Simulation summary

formula & symmetry & system & functional & remark & result & measured \\
\hline
BaSrS$_{2}$O$_{6}$ & R-3 & - & PBEsol & - & formation energy from the elements -2.2 eV per atom & - \\
Nb$_{2}$CuGe & P4/mmm & - & MACE-MPA-0 (machine-learned potential) & - & compression modulus 186 GPa & - \\
MoN$_{2}$F$_{4}$ & P-1 & under 1 GPa pressure & N12-SX & - & calculated electronic band gap 2.1 eV & - \\
MgZn$_{4}$S$_{4}$Se & Imm2 & - & HISS+SOC & - & calculated min. direct gap 3.559 eV & - \\
PoAl$_{2}$S$_{4}$ & I4/m & - & r²SCAN & doubtful & CBM effective mass 0.98 m_0 & - \\
ZrTiTe4 & P2/m & -1.2% biaxial strain in the (100) plane & r2SCAN+D3(BJ) & - & cell volume per atom 28 Å³ per atom & - \\
Zr$_{2}$Hf$_{3}$TiO$_{2}$ & Imm2 & - & MACE-MPA-0 (machine-learned potential) & - & compression modulus 142 GPa & - \\
zinc-blende gallium(III) arsenide & F-43m & - & r²SCAN & - & cell volume per atom 23 Å³ per atom & volume = 22.59 Å³/atom (diffraction) \\
CrCo$_{2}$ & P6$_{3}$/mmc & - & r²SCAN & - & calculated electronic band gap 0.0 eV & - \\
WCrN & P4/nmm & - & MACE-MPA-0 (machine-learned potential) & - & formation energy from the elements -0.2 eV per atom & - \\
BaNi4O8 & R-3m & - & r²SCAN & - & a 5.669 angstrom; c-axis length 19.03 angstrom; calculated density 4.704 g/cc; ⟨d$_{NN}$⟩ 1.946 angstrom & - \\
MgNbI$_{4}$ & R-3m & constrained to the MgVI$_{4}$ lattice & HSE06+D3(BJ) & doubtful: a missing or small moment may come from starting with too little spin, or none & calculated electronic band gap 0.0 eV & - \\
2H-tungsten disulphide & P6$_{3}$/mmc & [1-100] axis strained uniaxially by -1.5% & rev-vdW-DF2 & - & min. optical phonon freq. at Γ (imag. as negative) 25.29 cm⁻¹; average lattice thermal conductivity at 300 K 122.3 W/(m·K); κ$_{L}$ (⊥ c, 300 K) 182.0 W/(m·K); lattice thermal conductivity κ$_{L}$ along c at 300 K 2.971 W/(m·K); average lattice thermal conductivity of the isotopically pure crystal at 300 K 166.1 W/(m·K) & unstrained WS2 (P63/mmc): thermal conductivity = 53 W/(m K) (bilayer), thermal conductivity = 124 W/(m K) (in the basal plane, 295 K), thermal conductivity = 1.7 W/(m K) (along c, 295 K) \\
ordered Rh$_{2}$Al$_{0.5}$Ga$_{0.5}$Si$_{2}$ & C2/m & - & HSE06 & - & electronic density of states near the Fermi level (within about 0.4 eV) 0.200 states/eV per atom; highest Γ-point phonon frequency of the simulation cell 425.2 cm⁻¹; E$_{mix}$ (ref. Rh$_{2}$AlSi$_{2}$ and Rh$_{2}$GaSi$_{2}$, both P-3m1) 0.099 meV/atom & - \\
Ba$_{2}$LaTaO$_{6}$ & C2/m & (001) in-plane biaxial strain of -3% & MN12-SX & - & calculated min. direct gap 5.343 eV & - \\
VMo & Cmmm & constrained to the VAl lattice & r²SCAN & - & ⟨d$_{NN}$⟩ 2.642 angstrom; average nearest-neighbor distance at the 12-coordinate Mo site 2.713 angstrom & - \\